Computed values

At the DFT-r2SCAN level, quartz-type GeO2 shows a volume of 14 Å³ per atom. In experiments on it, the volume is 13.53 Å³/atom (diffraction).
At the DFT-r2SCAN level, Ga2AlAsSb2 (space group Imm2) shows a mean electron effective mass of 0.05 electron masses.
At the HSE06@PBE level, wurtzite TeZn shows a computed band gap of 2.3 eV. Measurements on TeZn (P63mc) find a band gap of 2.3 eV (nanostructure, micro-photoluminescence of single nanowires at room temperature).
At the DFT-PBEsol level, a neutral Ge vacancy (site 2 of 2) in GeSi2 (space group P3m1) (24-atom cell, Ge-rich) shows a formation energy of 2.5 eV.
At the optB88-vdW level, the (100) surface of Te (space group Cmmm) (4.5 Å film) shows a work function of 4.6 eV. In the lab, Te (hexagonal, P3121) shows a work function of 4.95 eV.
According to DFT-r2SCAN, the (010) surface of PbS2Sn (space group Amm2) (6.2-Å-thick slab) (remark: doubtful) has a computed smallest direct gap of 1.431 eV.
According to DFT-HSE06, a 2D sheet of Hf3S5Se (space group P31m) (2-layer) has a computed band gap of 1.8 eV. In the lab, bulk Hf3S5Se (alloy, P-3m1) shows a band gap of 1.73 eV (300 K, optical absorption edge).
At the HSEsol level, GeHfO8SiTi (space group I-4m2) (remark: doubtful: it includes the strain energy of another functional's geometry) shows an energy of mixing from HfTiSi2O8 and HfTiGe2O8 in the I-4m2 structure of -4.712 meV/atom.
According to MS2, ordered Si0.5Ge2.5N4 (space group R-3m) (remark: doubtful: it includes the strain energy of another functional's geometry) has a formation energy of -0.2 eV per atom.
According to HSE06@PBE, N substituting for O (site 4 of 4) in SnSi3O8 (space group P2/m) (6.25% N) (remark: doubtful) has a computed widest gap near the Fermi level of 2.056 eV.
At the DFT-r2SCAN level, a neutral N-on-C antisite in CN3NbTi3 (space group R3m) (32 atoms per supercell, pure elements as reference) (remark: doubtful: it includes the strain energy of another functional's geometry) shows a formation energy of -1.4 eV.
At the DFT-PBE level, Li8O8SnW (space group P-1) (remark: doubtful) shows a hole mass (harmonic mean over directions) of 2.879 m_e.
According to DFT-PBE, a neutral Sn vacancy (site 2 of 2) in ordered Ge0.75Sn0.25 (space group P3m1) (supercell size: 32 atoms, chemical potential limit: Ge-rich) has a formation energy of 0.6 eV.
At the DFT (LDA) level, the (010) surface of Al2As3In2P (space group Cm) (4.1-Å-thick slab) shows a surface energy of 0.6 J/m².
At the PBE+D3(BJ) level, substitutional Ga (site 2 of 2) in 4H-Ge (space group P63/mmc) (3.12% Ga doping) shows a computed gap between filled and empty levels of 0.000 eV.
According to DFT-PBE, the (10-10) surface of HfTi2N3 (space group P-3m1) (10.7 Å film) has a work function of 4.1 eV.
At the TPSS level, a neutral interstitial Ne atom in InN4Sc2Y (space group Pmm2) ((001) biaxial strain ε = +2% (indexed on the ordered crystal's axes), 32 atoms per cell, elemental reference states) (remark: doubtful: it includes the strain energy of another functional's geometry) shows a formation energy of 5.8 eV.
At the DFT-PBEsol level, the (001) surface of Cu3Ni2 (space group C2/m) (11.8-Å-thick slab) shows a computed band gap of 0.0 eV.
According to PET-OMAD-S (machine-learned potential), M-carbon (C) (space group C2/m) has a volume of 6 Å³ per atom. In experiments on C (Fd-3m), the volume is 5.67 Å³/atom (293 K, diffraction).
According to RPBE+D3, BiSbSeTe2 (space group R3m) (remark: doubtful: the gap is so narrow that the bands may be inverted) has a hole mass (harmonic mean over directions) of 0.119 m_e.
At the DFT (LDA) level, a neutral native P interstitial in GaP (space group I-4m2) (in-plane strain: +1.2% biaxial, plane: (001), cell size: 32 atoms, μ_P at the P-rich limit) (remark: doubtful: it includes the strain energy of another functional's geometry) shows a formation energy of 3.1 eV.
According to vdW-DF-cx, AgCr2K3O8 (space group P-3m1) has a volume of 16 Å³ per atom.
At the SCAN level, InGa3Te2Se2 (space group P3m1) (remark: doubtful: it includes the strain energy of another functional's geometry) shows a formation energy of -0.5 eV per atom.
According to rigid-ion Morse (force field), GeO6SiSn (space group P1) has a bulk modulus of 13 GPa.
At the WC level, the (10-11) surface of In2S3 (space group R-3c) (8.2 Å film) (remark: doubtful: it includes the strain energy of another functional's geometry) shows a surface energy of 0.2 J/m².
According to vdW-DF-cx, the (110) surface of Bi2La (space group Cmce) (9.2-Å-thick slab) has a density of states within about 0.2 eV of the Fermi level of 0.713 states/eV per atom.
According to DFT-PBEsol, hydrophilite (CaCl2) has a volume of 27 Å³ per atom. As measured, CaCl2 (Pnnm) has a volume of 28.09 Å³/atom (diffraction).
According to DFT-PBEsol, a film, in (010) orientation, of Ge2Ti (about 11 Å thick, with silicon in place of the outermost germanium) has a density of states within about 0.2 eV of the Fermi level of 0.527 states/eV per atom.
At the DFT-PBE level, Si2GeSn (space group P3m1) shows a computed band gap of 0.0 eV.
At the DFT (LDA) level, w-BN (space group P63mc) shows a computed band gap of 5.1 eV. Experiment gives BN (phase not stated) a band gap of 6.4 eV (300 K, indirect).
According to r²SCAN+rVV10, Al6AsP2Sb3 (space group Cm) has a hole mass (harmonic mean over directions) of 0.234 m_e.
At the DFT-HSE06 level, AlBr2Cl4Cs2In (space group I4/mmm) (remark: doubtful: it includes the strain energy of another functional's geometry) shows an energy of mixing from Cs2InAlBr6 and Cs2InAlCl6 in the Fm-3m structure of 0.992 meV/atom.